DFT results

BGa7N8 (No. 8), Be at the B position (Be_{B}) | DFT-HSE06 | transition level above valence band (0/-1) 0.15 eV | transition level below conduction band (0/-1) 3.28 eV
Rb2Ni(H2P2O7)2·2H2O (100) (No. 2), outermost layer O, subsurface H, from the bulk band edges | r²SCAN+U | electron affinity 1.64 eV
β-O4SiSr2, Li at the Sr position (Li_{Sr}), Wyckoff position 4e at (0.31, 0.16, 0.08) | r²SCAN with HSE06 band edges (remark: further charges may be stable) | zero phonon line (electron capture at charge 0) 4.87 eV | relaxation energy (electron capture at charge 0) 1.48 eV | mean phonon energy (electron capture at charge 0) 62 meV | lower bound on the Huang Rhys factor (electron capture at charge 0) 24.0 | classical barrier to nonradiative capture (electron capture at charge 0) 1.95 eV | emission peak if radiative (electron capture at charge 0) 3.40 eV
Rb2C2O4 (Pbam), (010) surface, ending in RbO over C, from the bulk band edges | DFT-HSE06 | ionization energy 6.03 eV
strontium manganese nitride Sr3MnN3 (No. 176), (10-10) surface plane, outermost layer Sr, subsurface N and Sr | DFT-r2SCAN | moment within spheres of topmost atoms (Mn) 0.84 μB
niobium vanadium sulfide NbVS5 (No. 11) | r²SCAN+rVV10 | calculated layer band gap 0.00 eV
RbIn5S8 (C2/m), S vacancy, site 4i at 0.33 0 0.02 | r²SCAN with HSE06 band edges | unpaired electrons (charge +2) 0.00 | unpaired electrons (charge +1) 1 | unpaired electrons (charge 0) 0.00
cubic AlLaO3, neutral La vacancy (V_{La}), La-rich | DFT-r2SCAN | unrelaxed formation energy 14.47 eV
eta-Fe3NNb3 (100), outermost layer 4 Nb, subsurface Nb | DFT-r2SCAN | work function 3.81 eV
laurionite-type BaHIO, O vacancy (V_{O}) | r²SCAN+rVV10 with HSE06 band edges | transition level above valence band (+2/0) 1.43 eV | transition level below conduction band (+2/0) 3.84 eV
hexagonal Li2O2, neutral Li vacancy (V_{Li}), Wyckoff 2c, x = 1/3, y = 2/3, z = 0.25, Li-rich growth | DFT-r2SCAN | unrelaxed formation energy 4.13 eV | change of net moment 1 μB
Pr(SO4)Cl (P21/c), (100) surface, ending in half a plane of O over SO | DFT-r2SCAN | outer atoms move out from slab middle (O) 0.02 Å
tetragonal Ge2O7Y2 | DFT-r2SCAN | volume 13.1 Å³/atom; vs experiment: volume = 13.01 Å³/atom (295 K, diffraction)
C2FeN7Sr6 (010) (No. 18), outermost layer a half-occupied layer of N, subsurface C, N, Sr, Sr, SrN, FeN, SrN, Sr, Sr, N, C, 2 N and C | DFT-r2SCAN | outer atoms move out from slab middle (N) -0.60 Å
β-BrNZr (0001), outermost layer Br, subsurface Zr | r²SCAN+rVV10 | outer atoms move out from slab middle (Br) 0.00 Å
B-Nb2O5 (C2/c), Ti on Nb's site | r²SCAN with HSE06 band edges (remark: further charges may be stable) | unpaired electrons (charge +3) 0.00 | unpaired electrons (charge +2) 1 | unpaired electrons (charge -1) 0.00